DFT results

Mn14FeCo [P4/mmm], neutral Co vacancy
functional: DFT (r2SCAN)
change of the net moment by a vacancy: -1.01 μB

La24Al7VO48 [Cm]
functional: hybrid DFT (HSE06)
remark: the magnetic order is undecided
net moment: 0.0 μB/atom

K2Th2Se5 [Cmcm]
functional: r2SCAN+rVV10
bulk modulus: 34 GPa

MnSi2 [P4/mmm, No. 123]
functional: OFR2
density: 4.82 g/cm³
states at Fermi level: 0.43 per eV per atom
experiment: MnSi2 (phase not stated): density 5.24 g/cm³ (286 K)

α-Cu3V2O8 [P-1, No. 2]
functional: r2SCAN+U
shear modulus: 34 GPa
Young's modulus: 90 GPa

Cs2SnTe4(301) surface [Pnma, No. 62]
functional: r2SCAN+rVV10
surface energy: 0.3 J/m2

Ta3O6N [Cm, No. 8]
functional: a search for surface states (r2SCAN)
calculated reach of empty surface states into the gap: 0.00 eV
calculated reach of filled surface states into the gap: 0.67 eV
calculated part of the gap that surface states fill: 0.67 eV

ZnAlAsS [Pmn21, No. 31]
functional: r2SCAN+rVV10
energy of formation: -0.8 eV/atom

CaFe3Si4O12 [C2]
functional: r2SCAN+U
net moment: 0.0 μB/atom

RbCuTe3 [P-1]
functional: r2SCAN+rVV10
volume: 32 Å³/atom

Sc(OH)3 [R-3]
functional: hybrid DFT (HSE06)
net moment: 0.0 μB/atom

Hf2CuGa3(11-2) surface [Cm, No. 8]
functional: DFT (r2SCAN)
surface energy: 1.7 J/m2

LaCO [C2/m, No. 12]
functional: DFT (r2SCAN)
electronic permittivity by r2SCAN: 4.34

PdPt31S32(111) surface [Immm, No. 71]
functional: DFT (r2SCAN)
surface energy: 1.1 J/m2

CsAuTe2Se [C2/c, No. 15]
functional: r2SCAN+rVV10
volume: 36 Å³/atom

Au2SnTeS2(100) surface [Imm2, No. 44]
functional: r2SCAN+rVV10
surface energy: 0.3 J/m2

FeTi2O5 [Cmcm]
functional: r2SCAN+U
bulk modulus: 185 GPa

Hg2SeS [P-4m2]
functional: DFT (r2SCAN)
bulk modulus: 51 GPa

In4Te3 [Pnnm, No. 58]
functional: hybrid DFT (HSE06)
calculated band gap: 0.5 eV
experiment: band gap 0.48 eV

ZnGeTeO6 [P42nm]
functional: an optimally tuned hybrid (PBE-based, with a spin-orbit correction)
calculated excess of the least direct gap over the band gap, by the optimally tuned hybrid: 0.00 eV

half-Heusler ThPtSn, face: (1 1 1)
functional: a search for surface states (r2SCAN)
calculated part of the gap that surface states fill: 0.57 eV
calculated reach of filled surface states into the gap: 0.22 eV
calculated reach of empty surface states into the gap: 0.35 eV

MoGa26As27 [F-43m, No. 216]
functional: DFT (r2SCAN)
volume: 23 Å³/atom

Ti2ZnAl3(131) surface [Cmmm, No. 65]
functional: DFT (r2SCAN)
surface energy: 1.7 J/m2

Zr4N5 [C2/m], interstitial S
functional: DFT (r2SCAN)
binding energy of one added S atom: -1.64 eV
volume that one added S atom takes up: 8.7 Å³
change of the cell's net moment with one S atom added: 0.00 μB